With GGA-PBE, we obtain for NbFeAs [No. 189] (spin-restricted) an elastic shear modulus of 77 GPa and a Young's modulus of 206 GPa.
With r2SCAN+rVV10, we obtain for USb$_2$O$_6$ [No. 12] an E$_f$ of -2.29 eV atom⁻¹.
Calculations on Cs$_2$O [No. 166] with GGA-PBE yield a magnetization M of 0.00 μB per atom.
With r²SCAN, we obtain for Mn$_6$Ni$_{16}$Ge$_7$ [No. 225] a V/N of 12.4 A^3/atom.
Calculations on NaAgS [No. 12] with r2SCAN+rVV10 yield an E$_f$ of -0.65 eV atom⁻¹.
With GGA-PBE, we obtain for SrF [No. 123] an E$_f$ of -1.90 eV atom⁻¹.
With r2SCAN+rVV10, we obtain for H$_2$TeO$_4$ [No. 14] an E$_f$ of -1.05 eV atom⁻¹.
With r²SCAN, we obtain for YNiSb [No. 166] (spin-restricted) a V/N of 21.6 A^3/atom. Experiment gives YNiSb (F-43m) a volume of 20.96 Å³/atom (diffraction).